Simulation summary

formula; symmetry; system; method; remark; result; observed
monoclinic BeAl4B2O10; P2_1/c; compare: mixture; PBEsol; -; "volume calculated with the PBEsol functional 7.89 Å^3/atom; PBEsol formation enthalpy ΔHf at 0 K -2.866 eV per atom"; -
orthorhombic NaHf2RuO7; Cmcm; -; r2SCAN; -; ΔEf -2.62 eV per atom; -
triclinic Ag8CuMg15Ga7TiS32(110) surface; P1; -; r2SCAN; -; γ_surf 0.58 J/m2; -
trigonal YCu2ScTeSe3; P3m1; -; HSE06; -; ΔEf -1.29 eV per atom; -
monoclinic Zn24Se6S17(100) surface; Pm; -; r2SCAN; -; γ_surf 0.50 J/m2; -
orthorhombic CuTiTaO5; Pnma; -; HSE06; -; calculated minimum direct band gap 2.72 eV; -
cubic SmPaO4; Fd-3m; -; r2SCAN; -; "calculated density 9.18 g cm⁻³; energy relative to the most stable decomposition products 20 meV per atom"; -
tetragonal V2W15In2; P4/mmm; -; r2SCAN; -; calculated energy band gap 0.00 eV; -
orthorhombic BiO2 (bismuth dioxide); Pna2_1; -; HSE06; -; calculated minimum direct band gap 2.32 eV; BiO2 (C2/c): band gap = 2.0 eV (powder)
tetragonal Ru2ZnAl2; I4mm; -; r2SCAN; -; ΔEf -0.49 eV per atom; -
ZnGa2SiAs4; I-42m; -; r2SCAN; -; electronic part of the relative permittivity at the r²SCAN level 11.27; -
trigonal Na5Mo7Si4N18; P3m1; -; r2SCAN; the magnetic order is undecided; net spin moment 0.04 μ_B/atom; -
triclinic NaSr4GdYAl(BO3)6; P1; -; HSE06; -; calculated energy band gap 6.65 eV; -
tetragonal BeSi2As2; I-4m2; -; r2SCAN; -; "calculated density 3.72 g cm⁻³; cohesive energy (E_coh) 3.99 eV per atom"; -
orthorhombic K2CuVS4; Fddd; -; r2SCAN; -; net spin moment 0.00 μ_B/atom; -
trigonal Nd4O5Se(01-11) surface; P-3m1; -; r2SCAN; -; γ_surf 0.91 J/m2; -
rhombohedral RhCu7Al6; R-3m; -; r2SCAN; -; ΔEf -0.36 eV per atom; -
Ni9Ge4B2; I-42m; -; r2SCAN; -; net spin moment 0.00 μ_B/atom; -
cubic RuRh3; Pm-3m; -; r2SCAN; -; net spin moment 0.00 μ_B/atom; -
cubic Ru2GaGe; Fm-3m; -; r2SCAN; -; "shear modulus 85 GPa; elastic modulus (E) 228 GPa"; -
monoclinic Li2GdSiN3; C2/m; -; HSE06; -; calculated energy band gap 3.34 eV; -
beta-copper aluminum oxide; -; -; the study of doping limits (r²SCAN, against HSE06's band edges); -; "EC − EF at the n-type doping limit 1.15 eV; EF − EV at the p-type doping limit -0.16 eV"; -
orthorhombic HgTa2S4; Pmm2; -; HSE06; -; calculated energy band gap 0.00 eV; -
tetragonal Ti2RuIr2Ge2; I-42d; -; a fit to the RPA's screening (on r²SCAN's bands); -; screening wave vector 1.48 Å⁻¹; -